Relaxed structures from a DFT study of Mn on Sb's site in Sb2S3 (Pnma)

They can include metastable forms and reference structures, such as a clean host or a free molecule. Learned potentials proposed many of the starting structures, and made any amorphous part.

A periodic cell (MnS36Sb23, charge +4), relaxed in r2SCAN+rVV10:
60
Lattice="0 0 -11.2231 0 -11.4668 0 -11.522 0 0" pbc="T T T"
Sb -5.789 -6.97 -10.569
Sb -9.6 -6.807 -10.425
Sb -1.99 -6.759 -10.415
S -9.552 -1.386 -10.165
S -5.753 -1.443 -10.176
S -1.955 -1.389 -10.154
S -9.957 -9.248 -9.879
S -1.612 -9.216 -9.892
S -5.767 -9.233 -9.506
Sb -11.507 -2.467 -8.963
Sb -7.661 -2.524 -8.909
Sb -3.83 -2.538 -8.91
S -7.817 -6.389 -8.716
S -3.745 -6.389 -8.673
S -0.021 -6.242 -8.668
S -3.845 -0.559 -7.337
S -11.507 -0.534 -7.336
S -7.655 -0.548 -7.338
Sb -3.857 -8.459 -7.152
Sb -7.695 -8.429 -7.17
Sb 0.001 -8.324 -7.202
S -9.588 -3.497 -6.605
S -5.752 -3.498 -6.568
S -1.899 -3.495 -6.615
S -5.775 -7.288 -6.057
S -9.604 -7.277 -5.857
S -1.93 -7.291 -5.837
Sb -9.589 -1.237 -5.631
Sb -5.746 -1.227 -5.593
Sb -1.916 -1.239 -5.622
Sb -11.5 -4.573 -4.804
Sb -7.678 -4.573 -4.833
Sb -3.818 -4.573 -4.843
S -0.02 -10.098 -4.609
S -3.831 -10.03 -4.508
S -7.736 -10.047 -4.44
S -11.51 -2.312 -3.828
S -7.633 -2.342 -3.794
S -3.851 -2.33 -3.828
Sb -1.894 -8.865 -3.514
Sb -9.671 -8.886 -3.447
Sb -5.774 -8.91 -3.14
S -5.741 -5.31 -3.098
S -9.592 -5.211 -3.059
S -1.901 -5.215 -3.064
S -5.745 -10.952 -1.721
Sb -5.737 -3.327 -1.563
Sb -9.573 -3.179 -1.562
Sb -1.899 -3.185 -1.554
S -9.977 -10.648 -1.523
S -1.603 -10.642 -1.516
S -0.051 -7.827 -1.332
S -7.667 -7.978 -1.001
S -3.888 -7.956 -1.023
Mn -0.053 -9.593 -0.342
S -7.687 -4.341 -0.261
S -11.489 -4.24 -0.267
S -3.745 -4.367 -0.248
Sb -7.805 -10.269 -0.009
Sb -3.774 -10.224 -0.024

A periodic cell (MnS36Sb23, charge +4, atomic moments summing to 2.2 μB), relaxed in r2SCAN+rVV10 with forces of up to 0.11 eV/Å left:
60
Lattice="0 0 -11.2231 0 -11.4668 0 -11.522 0 0" pbc="T T T"
Sb -5.807 -7.012 -10.573
Sb -1.962 -6.835 -10.452
Sb -9.653 -6.865 -10.439
S -9.548 -1.388 -10.137
S -5.715 -1.424 -10.14
S -1.887 -1.396 -10.134
S -9.921 -9.271 -9.815
S -1.694 -9.242 -9.814
S -5.791 -9.206 -9.462
Sb -7.638 -2.56 -8.938
Sb -3.786 -2.56 -8.931
Sb -11.475 -2.54 -8.947
S -7.836 -6.333 -8.753
S -3.771 -6.34 -8.712
S -0.034 -6.254 -8.712
S -7.633 -0.57 -7.368
S -3.798 -0.565 -7.36
S -11.474 -0.543 -7.358
Sb -7.739 -8.365 -7.208
Sb -3.883 -8.371 -7.203
Sb -0.02 -8.293 -7.129
S -9.566 -3.506 -6.597
S -5.728 -3.504 -6.581
S -1.886 -3.51 -6.611
S -5.811 -7.259 -6.043
S -9.622 -7.205 -5.882
S -1.947 -7.232 -5.841
Sb -9.549 -1.226 -5.655
Sb -1.875 -1.239 -5.65
Sb -5.716 -1.23 -5.614
Sb -7.67 -4.556 -4.811
Sb -3.799 -4.555 -4.812
Sb -11.488 -4.522 -4.767
S -0.03 -10.025 -4.612
S -7.756 -10.062 -4.524
S -3.836 -10.056 -4.525
S -11.487 -2.252 -3.792
S -7.623 -2.299 -3.799
S -3.83 -2.291 -3.811
Sb -9.651 -8.872 -3.38
Sb -1.911 -8.909 -3.4
Sb -5.798 -9.02 -3.195
S -5.738 -5.251 -3.065
S -9.595 -5.167 -3.036
S -1.883 -5.167 -3.035
S -5.798 -11.015 -1.741
S -1.689 -10.761 -1.585
S -9.914 -10.75 -1.596
Sb -5.743 -3.233 -1.568
Sb -9.576 -3.116 -1.553
Sb -1.898 -3.128 -1.535
S -0.064 -7.826 -1.258
S -7.681 -8.016 -1.026
S -3.914 -8.02 -1.032
S -7.684 -4.294 -0.307
S -3.78 -4.308 -0.295
S -11.485 -4.215 -0.288
Mn -0.051 -9.773 -0.248
Sb -7.824 -10.306 -0.032
Sb -3.793 -10.297 -0.016

A periodic cell (MnS36Sb23, charge +2), relaxed in r2SCAN+rVV10:
60
Lattice="0 0 -11.2231 0 -11.4668 0 -11.522 0 0" pbc="T T T"
Sb -5.782 -7.013 -10.553
Sb -9.598 -6.8 -10.405
Sb -1.992 -6.812 -10.428
S -5.767 -1.462 -10.191
S -9.589 -1.395 -10.173
S -1.95 -1.423 -10.166
S -9.936 -9.251 -9.888
S -1.591 -9.232 -9.866
S -5.821 -9.192 -9.4
Sb -11.52 -2.521 -8.956
Sb -3.848 -2.569 -8.935
Sb -7.681 -2.545 -8.946
S -3.733 -6.38 -8.692
S -7.845 -6.335 -8.693
S -0.005 -6.253 -8.667
S -7.665 -0.567 -7.352
S -3.847 -0.579 -7.357
S -11.515 -0.561 -7.35
Sb -3.859 -8.457 -7.192
Sb -7.675 -8.42 -7.239
Sb -11.519 -8.32 -7.172
S -9.579 -3.506 -6.579
S -5.749 -3.505 -6.565
S -1.909 -3.507 -6.591
S -5.773 -7.305 -6.07
S -1.933 -7.282 -5.869
S -9.605 -7.267 -5.839
Sb -9.593 -1.24 -5.633
Sb -5.75 -1.234 -5.613
Sb -1.923 -1.242 -5.633
Sb -11.502 -4.586 -4.815
Sb -7.672 -4.598 -4.834
Sb -3.82 -4.598 -4.836
S -0.03 -10.097 -4.621
S -7.74 -10.072 -4.478
S -3.812 -10.056 -4.533
S -7.636 -2.353 -3.823
S -11.514 -2.324 -3.836
S -3.853 -2.346 -3.839
Sb -9.658 -8.897 -3.484
Sb -1.908 -8.9 -3.484
Sb -5.78 -8.99 -3.134
S -5.735 -5.316 -3.082
S -9.587 -5.21 -3.066
S -1.898 -5.219 -3.065
S -5.728 -11.012 -1.762
Sb -5.737 -3.313 -1.58
Sb -9.57 -3.17 -1.582
Sb -1.902 -3.186 -1.566
S -9.968 -10.665 -1.538
S -1.603 -10.67 -1.521
S -11.514 -7.806 -1.35
S -7.655 -8.013 -1.003
S -3.894 -8.01 -0.961
Mn -0.008 -9.545 -0.351
S -7.691 -4.331 -0.273
S -3.759 -4.349 -0.26
S -11.48 -4.233 -0.285
Sb -7.841 -10.308 -0.019
Sb -3.704 -10.323 -0.016

A periodic cell (MnS36Sb23, charge +2, atomic moments summing to 2.2 μB), relaxed in r2SCAN+rVV10:
60
Lattice="0 0 -11.2231 0 -11.4668 0 -11.522 0 0" pbc="T T T"
Sb -5.799 -6.981 -10.533
Sb -1.956 -6.852 -10.497
Sb -9.652 -6.828 -10.518
S -5.741 -1.439 -10.165
S -9.574 -1.396 -10.146
S -1.913 -1.415 -10.14
S -9.881 -9.236 -9.799
S -1.675 -9.243 -9.786
S -5.824 -9.211 -9.47
Sb -3.825 -2.565 -8.92
Sb -11.498 -2.533 -8.932
Sb -7.662 -2.55 -8.927
S -7.802 -6.334 -8.751
S -3.789 -6.372 -8.734
S -0.025 -6.261 -8.737
S -7.651 -0.552 -7.361
S -3.816 -0.556 -7.369
S -11.495 -0.539 -7.35
Sb -3.852 -8.368 -7.172
Sb -7.715 -8.33 -7.222
Sb -0.009 -8.268 -7.138
S -9.563 -3.474 -6.581
S -5.736 -3.487 -6.581
S -1.891 -3.472 -6.586
S -5.78 -7.274 -6.011
S -9.608 -7.186 -5.895
S -1.942 -7.201 -5.901
Sb -9.57 -1.2 -5.631
Sb -5.721 -1.216 -5.626
Sb -1.895 -1.201 -5.624
Sb -11.481 -4.555 -4.816
Sb -7.657 -4.586 -4.822
Sb -3.797 -4.579 -4.83
S -0.055 -9.993 -4.59
S -7.773 -10.075 -4.481
S -3.835 -10.072 -4.525
S -11.497 -2.282 -3.826
S -7.625 -2.321 -3.821
S -3.83 -2.313 -3.836
Sb -1.959 -8.871 -3.366
Sb -9.669 -8.884 -3.342
Sb -5.8 -9.018 -3.209
S -5.731 -5.268 -3.074
S -9.58 -5.186 -3.057
S -1.885 -5.185 -3.066
S -5.761 -11.006 -1.738
S -9.93 -10.755 -1.579
S -1.687 -10.753 -1.573
Sb -5.728 -3.257 -1.574
Sb -1.891 -3.161 -1.562
Sb -9.565 -3.149 -1.577
S -0.033 -7.827 -1.174
S -7.682 -8.028 -1.034
S -3.902 -8.027 -1.007
S -7.666 -4.289 -0.299
S -3.767 -4.312 -0.294
S -11.477 -4.222 -0.296
Mn -0.039 -9.794 -0.198
Sb -7.809 -10.288 -0.005
Sb -3.787 -10.306 -0.024

A periodic cell (MnS36Sb23, atomic moments summing to 3.7 μB), relaxed in r2SCAN+rVV10:
60
Lattice="0 0 -11.2231 0 -11.4668 0 -11.522 0 0" pbc="T T T"
Sb -9.645 -6.898 -10.632
Sb -1.847 -6.902 -10.627
Sb -5.749 -6.95 -10.425
S -5.795 -1.462 -10.157
S -9.622 -1.417 -10.151
S -1.976 -1.436 -10.147
S -9.806 -9.252 -9.747
S -1.678 -9.253 -9.748
S -5.768 -9.213 -9.443
Sb -7.712 -2.557 -8.908
Sb -3.874 -2.572 -8.901
Sb -0.029 -2.53 -8.921
S -11.508 -6.272 -8.791
S -7.722 -6.317 -8.736
S -3.786 -6.345 -8.733
S -3.862 -0.551 -7.374
S -7.702 -0.543 -7.372
S -0.019 -0.535 -7.364
Sb -7.677 -8.297 -7.224
Sb -3.817 -8.316 -7.196
Sb -11.498 -8.229 -7.166
S -9.62 -3.452 -6.584
S -5.773 -3.46 -6.59
S -1.921 -3.457 -6.589
S -5.742 -7.292 -5.946
S -9.578 -7.164 -5.913
S -1.901 -7.17 -5.92
Sb -9.619 -1.173 -5.624
Sb -5.785 -1.186 -5.626
Sb -1.953 -1.179 -5.628
Sb -7.686 -4.57 -4.836
Sb -3.837 -4.569 -4.832
Sb 0.001 -4.556 -4.814
S -0.013 -10.001 -4.561
S -7.735 -10.084 -4.482
S -3.79 -10.096 -4.493
S -7.676 -2.303 -3.867
S -3.868 -2.3 -3.871
S -0.012 -2.286 -3.844
Sb -9.635 -8.919 -3.267
Sb -1.911 -8.924 -3.273
Sb -5.766 -9.036 -3.231
S -9.589 -5.172 -3.074
S -5.76 -5.231 -3.084
S -1.934 -5.172 -3.073
S -5.744 -11.022 -1.74
S -1.684 -10.852 -1.585
S -9.839 -10.848 -1.595
Sb -5.751 -3.214 -1.559
Sb -9.577 -3.135 -1.577
Sb -1.927 -3.136 -1.571
S -11.511 -7.695 -1.192
S -7.657 -8.061 -1.026
S -3.852 -8.059 -1.011
S -7.682 -4.288 -0.297
S -3.814 -4.289 -0.293
S -11.509 -4.189 -0.295
Mn -11.51 -9.882 -0.152
Sb -7.764 -10.315 -0.006
Sb -3.74 -10.32 -0.008

A periodic cell (MnS36Sb23, charge -2), relaxed in r2SCAN+rVV10 with forces of up to 0.23 eV/Å left:
60
Lattice="0 0 -11.2231 0 -11.4668 0 -11.522 0 0" pbc="T T T"
Sb -3.432 -10.364 -11.178
S -10.715 -0.783 -10.764
Sb -1.645 -6.97 -10.688
Sb -9.446 -6.931 -10.604
Sb -5.534 -6.994 -10.453
S -5.977 -1.471 -10.073
S -2.293 -1.515 -10.075
S -1.464 -9.352 -9.783
S -9.612 -9.24 -9.738
S -5.612 -9.209 -9.398
Sb -0.066 -2.292 -9.053
Sb -4.118 -2.684 -8.879
Sb -7.978 -2.504 -8.933
S -3.584 -6.384 -8.765
S -11.385 -6.281 -8.83
S -7.588 -6.303 -8.784
Sb -7.544 -8.304 -7.282
S -7.837 -0.576 -7.306
S -4.007 -0.642 -7.297
S -0.114 -0.476 -7.281
Sb -3.676 -8.334 -7.232
Sb -11.361 -8.226 -7.209
S -9.72 -3.486 -6.463
S -5.906 -3.511 -6.468
S -2.006 -3.507 -6.524
S -5.607 -7.282 -6.001
S -9.449 -7.131 -5.989
S -1.773 -7.177 -5.945
Sb -9.749 -1.179 -5.567
Sb -2.107 -1.23 -5.583
Sb -5.914 -1.219 -5.538
Sb -7.866 -4.588 -4.787
Sb -3.989 -4.6 -4.778
Sb -0.17 -4.575 -4.777
S -7.605 -10.017 -4.58
S -3.643 -10.121 -4.472
S -11.375 -9.967 -4.536
S -7.781 -2.335 -3.753
S -3.951 -2.321 -3.799
S -0.128 -2.311 -3.751
Sb -9.457 -8.848 -3.288
Sb -5.629 -9.078 -3.238
Sb -1.751 -8.96 -3.193
S -9.72 -5.197 -3.004
S -5.849 -5.238 -3.006
S -2.038 -5.192 -2.984
S -5.684 -11.073 -1.802
S -9.565 -10.774 -1.703
S -1.483 -10.877 -1.558
Sb -9.713 -3.106 -1.613
Sb -5.863 -3.201 -1.516
Sb -2.028 -3.148 -1.483
S -11.354 -8.059 -1.062
S -7.457 -8.057 -1.019
S -3.709 -8.108 -1.011
S -7.791 -4.229 -0.267
S -3.938 -4.303 -0.221
S -0.053 -4.195 -0.241
Sb -7.6 -10.359 -0.101
Mn -11.214 -10.153 -0.056

A periodic cell (MnS36Sb23, charge -2, atomic moments summing to 2.7 μB), relaxed in r2SCAN+rVV10 with forces of up to 0.15 eV/Å left:
60
Lattice="0 0 -11.2231 0 -11.4668 0 -11.522 0 0" pbc="T T T"
Sb -7.814 -10.305 -11.188
Sb -3.681 -10.333 -11.201
Sb -9.636 -6.804 -10.631
Sb -1.813 -6.788 -10.626
Sb -5.723 -6.971 -10.437
S -5.801 -1.532 -10.184
S -1.991 -1.468 -10.2
S -9.605 -1.443 -10.207
S -1.619 -9.247 -9.775
S -9.808 -9.255 -9.724
S -5.772 -9.212 -9.417
Sb -0.02 -2.628 -8.959
Sb -7.771 -2.639 -8.932
Sb -3.858 -2.628 -8.927
S -11.493 -6.253 -8.792
S -3.764 -6.369 -8.736
S -7.711 -6.313 -8.734
S -7.735 -0.576 -7.434
S -3.864 -0.573 -7.432
S -0.026 -0.569 -7.433
Sb -11.503 -8.278 -7.205
Sb -7.669 -8.309 -7.239
Sb -3.791 -8.345 -7.179
S -5.791 -3.457 -6.658
S -9.644 -3.472 -6.607
S -1.907 -3.471 -6.625
S -5.729 -7.29 -5.968
S -9.599 -7.19 -5.939
S -1.878 -7.179 -5.934
Sb -9.637 -1.189 -5.67
Sb -5.805 -1.195 -5.667
Sb -1.956 -1.19 -5.677
Sb -7.696 -4.555 -4.803
Sb -3.859 -4.549 -4.814
Sb -0.021 -4.524 -4.788
S -3.763 -10.079 -4.479
S -0.002 -10.023 -4.546
S -7.744 -10.108 -4.45
S -7.685 -2.26 -3.916
S -3.888 -2.253 -3.938
S -0.032 -2.25 -3.85
Sb -9.636 -8.915 -3.264
Sb -5.763 -9.038 -3.174
Sb -1.889 -8.913 -3.238
S -5.761 -5.157 -3.077
S -9.58 -5.142 -3.064
S -1.969 -5.126 -3.063
S -5.711 -11.022 -1.707
S -9.873 -10.81 -1.551
S -1.657 -10.843 -1.553
Sb -9.531 -3.101 -1.49
Sb -5.746 -3.113 -1.454
Sb -2.013 -3.097 -1.455
S -11.503 -7.69 -1.149
S -7.649 -8.058 -1.027
S -3.833 -8.058 -1.027
S -3.841 -4.352 -0.259
S -7.698 -4.328 -0.282
S -11.501 -4.21 -0.278
Mn -11.497 -9.858 -0.109

A periodic cell (MnS36Sb23, charge -2, atomic moments summing to 4.1 μB), relaxed in r2SCAN+rVV10 with forces of up to 0.14 eV/Å left:
60
Lattice="0 0 -11.2231 0 -11.4668 0 -11.522 0 0" pbc="T T T"
Sb -7.819 -10.303 -11.209
Sb -9.612 -6.875 -10.603
Sb -1.856 -6.947 -10.613
Sb -5.727 -6.944 -10.415
S -5.786 -1.494 -10.172
S -2.003 -1.459 -10.187
S -9.609 -1.398 -10.191
S -9.721 -9.213 -9.635
S -1.769 -9.23 -9.645
S -5.753 -9.178 -9.399
Sb -11.498 -2.577 -8.946
Sb -7.779 -2.62 -8.943
Sb -3.871 -2.591 -8.92
S -11.501 -6.252 -8.79
S -7.694 -6.266 -8.729
S -3.797 -6.29 -8.728
S -7.739 -0.58 -7.402
S -3.865 -0.554 -7.408
S 0.001 -0.549 -7.403
Sb -7.666 -8.283 -7.241
Sb -3.8 -8.296 -7.217
Sb -11.493 -8.228 -7.215
S -9.622 -3.477 -6.55
S -5.805 -3.464 -6.633
S -1.895 -3.462 -6.629
S -5.731 -7.252 -5.952
S -9.586 -7.164 -5.924
S -1.873 -7.161 -5.934
Sb -5.798 -1.197 -5.657
Sb -1.953 -1.189 -5.662
Sb -9.634 -1.182 -5.634
Sb -7.69 -4.552 -4.804
Sb -3.845 -4.56 -4.818
Sb -0.016 -4.544 -4.788
S -7.713 -10.086 -4.534
S -3.808 -10.081 -4.54
S -0.004 -10.053 -4.536
S -7.672 -2.272 -3.856
S -3.862 -2.258 -3.934
S -0.042 -2.267 -3.832
Sb -9.615 -8.975 -3.249
Sb -5.764 -9.035 -3.246
Sb -1.914 -8.975 -3.234
S -9.594 -5.167 -3.058
S -5.728 -5.164 -3.066
S -1.966 -5.131 -3.055
S -5.746 -11.016 -1.75
S -9.713 -10.927 -1.646
S -1.793 -10.929 -1.636
Sb -9.582 -3.128 -1.529
Sb -5.69 -3.118 -1.502
Sb -1.997 -3.08 -1.485
S -11.502 -7.72 -1.17
S -7.66 -8.052 -1.023
S -3.842 -8.069 -1.027
S -7.687 -4.285 -0.298
S -3.846 -4.327 -0.267
S -11.492 -4.188 -0.275
Mn -11.5 -9.901 -0.158
Sb -3.741 -10.369 -0.019

A periodic cell (MnS36Sb23, charge -4), relaxed in r2SCAN+rVV10 with forces of up to 0.17 eV/Å left:
60
Lattice="0 0 -11.2231 0 -11.4668 0 -11.522 0 0" pbc="T T T"
Sb -3.485 -10.433 -11.217
Sb -1.798 -6.917 -10.751
S -10.523 -0.752 -10.778
Sb -9.598 -6.903 -10.716
Sb -5.659 -7.032 -10.509
S -2.295 -1.459 -10.175
S -6.032 -1.5 -10.013
S -1.503 -9.368 -9.912
S -9.722 -9.242 -9.862
S -5.736 -9.23 -9.429
Sb -11.051 -2.399 -9.084
Sb -4.049 -2.669 -9
S -11.457 -6.283 -8.9
S -3.659 -6.432 -8.829
S -7.683 -6.335 -8.824
Sb -7.945 -2.812 -8.747
Sb -7.596 -8.308 -7.328
Sb -11.426 -8.221 -7.268
S -7.789 -0.707 -7.285
S -3.905 -0.658 -7.302
S -11.438 -0.573 -7.291
Sb -3.719 -8.359 -7.246
S -5.775 -3.55 -6.376
S -1.921 -3.556 -6.446
S -9.643 -3.531 -6.318
S -5.649 -7.278 -6.057
S -9.522 -7.116 -6.048
S -1.832 -7.15 -6.027
Sb -1.991 -1.252 -5.639
Sb -5.79 -1.261 -5.5
Sb -9.629 -1.18 -5.518
Sb -3.873 -4.587 -4.679
S -7.692 -10.002 -4.618
S -11.464 -9.924 -4.59
Sb -7.766 -4.622 -4.646
Sb -0.09 -4.612 -4.591
S -3.697 -10.099 -4.529
S -3.858 -2.279 -3.754
S -7.671 -2.329 -3.693
S -0.068 -2.309 -3.649
Sb -9.543 -8.8 -3.361
Sb -5.702 -9.1 -3.245
Sb -1.853 -8.929 -3.244
S -9.628 -5.163 -2.899
S -5.78 -5.194 -2.885
S -1.984 -5.157 -2.859
S -5.737 -11.094 -1.851
S -9.703 -10.729 -1.788
S -1.518 -10.859 -1.587
Sb -9.731 -2.92 -1.543
Sb -5.854 -3.109 -1.407
Sb -1.994 -3.009 -1.315
S -7.541 -8.072 -1.092
S -11.454 -8.005 -1.107
S -3.793 -8.104 -1.044
Mn -11.381 -10.098 -0.181
S -3.911 -4.29 -0.171
S -11.49 -4.175 -0.236
S -7.789 -4.147 -0.197
Sb -7.796 -10.37 -0.123

A periodic cell (MnS36Sb23, charge -4, atomic moments summing to 4.1 μB), relaxed in r2SCAN+rVV10 with forces of up to 0.13 eV/Å left:
60
Lattice="0 0 -11.2231 0 -11.4668 0 -11.522 0 0" pbc="T T T"
Sb -3.69 -10.436 -11.214
Sb -1.882 -6.978 -10.688
Sb -9.612 -6.893 -10.54
Sb -5.699 -6.973 -10.401
S -2.113 -1.302 -10.345
S -9.635 -1.241 -10.307
S -5.742 -1.416 -10.217
S -1.761 -9.258 -9.71
S -9.705 -9.209 -9.671
S -5.767 -9.195 -9.393
Sb -11.113 -2.957 -9.229
Sb -8.127 -2.868 -9.142
Sb -3.857 -2.529 -9.15
S -11.516 -6.286 -8.789
S -7.703 -6.281 -8.71
S -3.757 -6.324 -8.741
S -7.815 -0.666 -7.373
S -3.84 -0.576 -7.372
S -11.469 -0.651 -7.349
Sb -3.762 -8.294 -7.169
Sb -7.663 -8.281 -7.131
Sb -11.518 -8.21 -7.089
S -5.796 -3.526 -6.538
S -1.886 -3.525 -6.469
S -9.643 -3.522 -6.303
S -5.734 -7.228 -5.952
S -9.627 -7.112 -5.887
S -1.917 -7.106 -5.907
Sb -5.811 -1.228 -5.707
Sb -1.895 -1.184 -5.718
Sb -9.634 -1.114 -5.666
Sb -7.674 -4.604 -4.713
Sb -3.86 -4.553 -4.721
Sb -0.047 -4.567 -4.718
S -7.685 -9.999 -4.598
S -3.805 -10.037 -4.574
S -0.019 -9.945 -4.538
S -3.882 -2.27 -3.814
S -7.633 -2.33 -3.703
S -0.037 -2.321 -3.645
Sb -5.771 -8.999 -3.306
Sb -9.624 -8.885 -3.294
Sb -1.975 -8.903 -3.233
S -9.569 -5.209 -2.963
S -5.748 -5.208 -2.941
S -1.995 -5.158 -2.936
S -5.765 -10.985 -1.814
Sb -9.57 -3.016 -1.758
S -9.664 -10.879 -1.737
S -1.823 -10.904 -1.715
Sb -5.74 -3.073 -1.461
Sb -1.994 -3.008 -1.519
S -11.496 -7.739 -1.224
S -7.638 -8.021 -1.023
S -3.837 -8.048 -1.021
S -7.714 -4.215 -0.273
S -11.475 -4.147 -0.319
Mn -11.48 -9.948 -0.207
S -3.841 -4.273 -0.223
Sb -7.754 -10.29 -0.049

A periodic cell (MnS36Sb23, charge -3, atomic moments summing to 4.6 μB), relaxed in r2SCAN+rVV10 with forces of up to 0.11 eV/Å left:
60
Lattice="0 0 -11.2231 0 -11.4668 0 -11.522 0 0" pbc="T T T"
S -10.44 -0.918 -10.799
Sb -1.762 -7.017 -10.699
Sb -9.558 -6.947 -10.628
Sb -5.643 -6.949 -10.457
S -2.309 -1.416 -10.235
S -6.043 -1.505 -10.063
S -1.749 -9.285 -9.655
S -9.622 -9.194 -9.627
S -5.708 -9.175 -9.435
Sb -4.054 -2.604 -9.015
Sb -11.023 -2.476 -9.048
S -11.468 -6.273 -8.842
S -7.64 -6.263 -8.783
S -3.728 -6.305 -8.782
Sb -7.941 -2.809 -8.667
Sb -7.597 -8.284 -7.304
Sb -3.759 -8.284 -7.263
Sb -11.448 -8.227 -7.255
S -7.792 -0.684 -7.309
S -11.409 -0.591 -7.304
S -3.911 -0.618 -7.324
S -1.944 -3.556 -6.483
S -5.777 -3.552 -6.402
S -9.582 -3.527 -6.335
S -5.665 -7.21 -5.996
S -9.534 -7.14 -6.018
S -1.836 -7.148 -5.97
Sb -5.766 -1.257 -5.554
Sb -1.957 -1.268 -5.639
Sb -9.634 -1.183 -5.509
S -7.635 -9.987 -4.676
Sb -7.732 -4.61 -4.676
Sb -3.87 -4.58 -4.693
Sb -0.131 -4.61 -4.66
S -3.752 -10.06 -4.562
S -11.469 -9.974 -4.565
S -3.852 -2.27 -3.768
S -7.657 -2.348 -3.671
S -0.071 -2.302 -3.746
Sb -9.52 -8.856 -3.364
Sb -5.691 -9.019 -3.318
Sb -1.856 -8.945 -3.214
S -9.649 -5.212 -2.96
S -5.753 -5.219 -2.9
S -1.969 -5.157 -2.912
S -9.535 -10.849 -1.89
S -5.738 -11.026 -1.837
S -1.777 -10.954 -1.702
Sb -9.688 -3.073 -1.576
Sb -5.836 -3.137 -1.459
Sb -1.978 -3.018 -1.306
S -3.791 -8.073 -1.068
S -7.587 -8.041 -1.071
S -11.443 -7.926 -1.145
Sb -7.726 -10.346 -0.155
S -3.87 -4.294 -0.192
S -11.502 -4.232 -0.217
S -7.783 -4.188 -0.226
Mn -11.399 -10.193 -0.111
Sb -3.631 -10.386 -0.017

A periodic cell (MnS36Sb23, charge -1, atomic moments summing to 4.5 μB), relaxed in r2SCAN+rVV10 with forces of up to 0.19 eV/Å left:
60
Lattice="0 0 -11.2231 0 -11.4668 0 -11.522 0 0" pbc="T T T"
Sb -9.635 -6.928 -10.615
Sb -1.854 -6.924 -10.613
Sb -5.745 -6.925 -10.403
S -5.799 -1.469 -10.14
S -9.635 -1.413 -10.149
S -1.966 -1.433 -10.143
S -1.764 -9.21 -9.652
S -9.728 -9.211 -9.642
S -5.754 -9.167 -9.41
Sb -7.729 -2.565 -8.907
Sb -3.866 -2.579 -8.901
Sb -0.028 -2.538 -8.905
S -11.511 -6.242 -8.794
S -7.696 -6.267 -8.728
S -3.798 -6.279 -8.729
S -7.708 -0.553 -7.366
S -3.864 -0.561 -7.367
S -0.023 -0.527 -7.365
Sb -7.674 -8.272 -7.23
Sb -3.804 -8.282 -7.222
Sb -11.497 -8.213 -7.216
S -9.62 -3.458 -6.584
S -5.777 -3.456 -6.598
S -1.925 -3.459 -6.589
S -9.589 -7.152 -5.928
S -5.732 -7.249 -5.944
S -1.883 -7.16 -5.928
Sb -9.627 -1.178 -5.618
Sb -5.792 -1.185 -5.615
Sb -1.953 -1.18 -5.622
Sb -7.693 -4.567 -4.841
Sb -3.841 -4.567 -4.837
Sb -0.005 -4.561 -4.823
S -7.718 -10.083 -4.544
S -3.812 -10.097 -4.536
S -0.005 -10.053 -4.546
S -7.693 -2.296 -3.866
S -3.862 -2.294 -3.869
S -0.014 -2.29 -3.839
Sb -5.766 -9.044 -3.258
Sb -9.618 -8.984 -3.239
Sb -1.912 -8.997 -3.236
S -9.593 -5.173 -3.078
S -5.763 -5.216 -3.087
S -1.935 -5.17 -3.077
S -5.755 -11.014 -1.743
S -9.704 -10.941 -1.658
S -1.794 -10.94 -1.632
Sb -5.757 -3.194 -1.564
Sb -9.582 -3.132 -1.579
Sb -1.928 -3.128 -1.575
S -11.506 -7.716 -1.182
S -7.661 -8.062 -1.026
S -3.847 -8.063 -1.022
S -7.678 -4.285 -0.308
S -3.825 -4.283 -0.308
S -11.513 -4.185 -0.299
Mn -11.498 -9.902 -0.185
Sb -7.78 -10.318 -0.014
Sb -3.721 -10.314 -0.001

A periodic cell (MnS36Sb23, charge +1, atomic moments summing to 2.9 μB), relaxed in r2SCAN+rVV10:
60
Lattice="0 0 -11.2231 0 -11.4668 0 -11.522 0 0" pbc="T T T"
Sb -5.766 -6.989 -10.524
Sb -1.926 -6.863 -10.519
Sb -9.621 -6.845 -10.529
S -5.777 -1.46 -10.178
S -9.61 -1.419 -10.164
S -1.948 -1.438 -10.158
S -9.857 -9.254 -9.799
S -1.662 -9.255 -9.779
S -5.789 -9.225 -9.47
Sb -7.691 -2.553 -8.929
Sb -3.855 -2.568 -8.92
Sb -0.009 -2.535 -8.93
S -7.773 -6.355 -8.746
S -3.77 -6.379 -8.735
S -11.52 -6.276 -8.742
S -7.679 -0.557 -7.37
S -3.85 -0.565 -7.372
S 0 -0.555 -7.357
Sb -7.694 -8.361 -7.228
Sb -3.827 -8.385 -7.2
Sb -11.508 -8.284 -7.155
S -9.596 -3.474 -6.587
S -5.754 -3.492 -6.587
S -1.909 -3.476 -6.594
S -5.758 -7.303 -6.013
S -9.58 -7.209 -5.904
S -1.918 -7.219 -5.918
Sb -9.594 -1.201 -5.627
Sb -5.763 -1.217 -5.63
Sb -1.935 -1.203 -5.628
Sb -11.505 -4.571 -4.827
Sb -7.673 -4.588 -4.836
Sb -3.82 -4.591 -4.834
S -0.024 -10.006 -4.586
S -7.746 -10.091 -4.482
S -3.804 -10.093 -4.511
S -11.519 -2.307 -3.852
S -7.654 -2.332 -3.853
S -3.854 -2.329 -3.86
Sb -9.639 -8.879 -3.352
Sb -1.929 -8.88 -3.363
Sb -5.777 -9.024 -3.227
S -5.744 -5.27 -3.087
S -9.588 -5.199 -3.073
S -1.904 -5.203 -3.072
S -5.747 -11.012 -1.747
S -9.901 -10.771 -1.585
S -1.663 -10.772 -1.574
Sb -5.738 -3.252 -1.575
Sb -9.568 -3.159 -1.583
Sb -1.904 -3.169 -1.571
S -0.013 -7.849 -1.156
S -7.658 -8.047 -1.019
S -3.875 -8.045 -0.997
S -7.676 -4.305 -0.292
S -3.789 -4.31 -0.287
S -11.487 -4.236 -0.301
Mn -0.013 -9.829 -0.186
Sb -7.788 -10.314 -0.013
Sb -3.764 -10.324 -0.015
